According to SevenNet-0 (machine-learned potential), In3PAsSb (Cm, #8) has a softest optical mode frequency at q = 0 (negative if unstable) of 47.56 cm^-1.
According to PET-OMat-S (machine-learned potential), TiWO5 (Amm2, #38) has a volume per atom of 13.4 A^3/atom.
According to EAM (force field), TiMo (Cmmm, #65) (+2.4% shear deformation between [100] and [010]) (remark: doubtful: it relaxed to a cell whose proportions differ from the given one's by over 8%) has a softest optical mode frequency at q = 0 (negative if unstable) of 114.9 cm^-1.
At the MACE-MPA-0 (machine-learned potential) level, BaSnN3 (Pm-3m, #221) shows a bulk modulus of 105 GPa.
Experiment gives RbF (Fm-3m) a volume of 22.43 Å³/atom (diffraction). At the DFT-PBE level, RbF (F-43m, #216) shows a volume per atom of 31.1 A^3/atom.
According to r2SCAN+D3(BJ), Mo4Se5S3 (Cm) (+0.5% uniaxial strain along [010]) (remark: doubtful) has an electron band mass of 0.71 m_0.
When unstrained Na2Si2O5 (P21/c) is measured, the volume is 13.64 Å³/atom (diffraction). According to DFT-PBE, Na2Si2O5 (Ccc2, #37) ((001)-plane biaxial strain: -0.5%) has a volume per atom of 14.1 A^3/atom.
According to DFT-PBE, Sc4Co4Zn3In (Amm2, #38) has an a-axis lattice constant of 8.382 Å, a lattice constant b of 5.023 Å and a c of 9.108 Å.
At the PET-OMat-S (machine-learned potential) level, SiWO5 (Pm, #6) shows a softest optical mode frequency at q = 0 (negative if unstable) of 131.2 cm^-1.
According to DFT-PBE, GeSiO4 (P21/c, #14) ((010)-plane biaxial strain: -1.2%) has an electron band mass of 0.36 m_0.
In experiments on unstrained AlSb (F-43m), the volume is 28.86 Å³/atom (diffraction). At the PET-OMAD-S (machine-learned potential) level, wurtzite AlSb (P63mc, #186) ((0001)-plane biaxial strain: -3%) shows a volume per atom of 27.8 A^3/atom.
According to SevenNet-0 (machine-learned potential), SnSiO4 (C2) (+0.8% uniaxial strain along [010]) has a strain energy of 0.151 meV per atom and an axial stress under uniaxial loading (tensile positive) of 0.221 GPa.
According to DFT (LDA), Si5GeN8 (Pm, #6) (uniaxial strain ε = +2.4% along [010]) has a direction-averaged hole mass m_h (harmonic mean) of 0.991 m_0.
According to DFT-PBEsol, Hf2ZrSiO8 (Pmm2) has a mass density of 7.947 g cm⁻³, a mean nearest-neighbour distance of 1.978 Å, an a-axis lattice constant of 3.454 Å, a lattice constant b of 3.474 Å, a c of 10.52 Å and a mean Si-site bond distance (CN = 4) of 1.904 Å.
According to MACE-MPA-0 (machine-learned potential), Bi2CoAlO6 (R3) has an elastic stiffness coefficient c44 of 40.27 GPa, a Poisson's ratio (Voigt–Reuss–Hill average) of 0.297, a longitudinal wave speed c_L in a polycrystal of 4.286 km/s, a transverse acoustic velocity v_T in polycrystalline form of 2.304 km/s and a Debye temperature from elastic wave velocities of 332.4 K.
At the r2SCAN+SOC level, PbZnSSe (R3m) shows a ΔE_f of -0.58 eV per atom.